andalusite (Al2SiO5)
functional: DFT-r2SCAN
hole mass (harmonic mean over directions): 3.190 m_e
median energy of the optical transitions: 14.00 eV

hexagonal Ba1 Ga1 Ni2 in P6_3/mmc, No. 194
functional: PET-OMat-S (machine-learned potential)
bulk modulus: 59 GPa

monoclinic Nb1 S3 Se1 Sn2 Te2 in Cm, No. 8
functional: DFT (LDA)
remark: doubtful
density of states within about 0.2 eV of the Fermi level: 0.366 states/eV per atom

KNaBeGeI6 in R3
functional: vdW-DF3-opt1
computed smallest direct gap: 3.062 eV

Au2N4TeSe in P1
functional: HSE06+D3
volume: 26.1 Å³/atom

Mg2Sb2O7 in C2/m
functional: DFT-PBEsol
energy of formation: -1.89 eV/atom

beta-InSe, +2% biaxial (0001) strain at constant perpendicular cell length
functional: r2SCAN+D3(BJ)
remark: without LO-TO splitting
top optical phonon: 220 cm-1
observed: unstrained InSe (P63/mmc): highest zone-centre phonon = 227 cm⁻¹ (micro-Raman at room temperature)

monoclinic Ag1 F4 Pd1 in C2/m, No. 12
functional: DFT-HSE06
density of states within about 0.2 eV of the Fermi level: 0.106 states/eV per atom
shear modulus (Hill average): 14.04 GPa
Young's modulus (Hill average): 38.50 GPa
Poisson's ratio (Hill average): 0.371
longitudinal speed of sound in a polycrystal: 3.627 km/s
transverse speed of sound in a polycrystal: 1.644 km/s

trigonal Mo1 Nb1 S6 Ti1 in P3m1, No. 156
functional: r2SCAN+D3(BJ)
energy of formation: -1.24 eV/atom

C2H8CdI2N4Se2 in P21/c
functional: r2SCAN+D3(BJ)
computed smallest direct gap: 3.450 eV

GeS2 in P42/nmc
functional: mTASK
hole mass (harmonic mean over directions): 1.140 m_e

orthorhombic Au1 Rh1 Sb2 Ta12 in Pmm2, No. 25, (001) in-plane biaxial strain of -0.8%
functional: SevenNet-l3i5 (machine-learned potential)
volume: 18.1 Å³/atom

trigonal Al3 Mn4 Ti2 in P-3m1, No. 164
functional: MN15-L
remark: doubtful
density of states within about 0.2 eV of the Fermi level: 0.671 states/eV per atom
spin polarisation near the Fermi level: -33.89 %
largest spin moment on one atom: 3.297 μB

Pb2RuTaO6 in P4/mmm, -1% biaxial strain in the (110) plane
functional: DFT-r2SCAN
strain normal to the (110) plane: 0.963 %

monoclinic C6 Cl2 F4 in P2_1/c, No. 14
functional: r2SCAN+D3(BJ)
remark: doubtful
hole mass (harmonic mean over directions): 4.733 m_e

tetragonal Hf4 Ru5 Zn1 in P4/mmm, No. 123
functional: PET-MAD-S 1.6 (machine-learned potential)
volume: 16.2 Å³/atom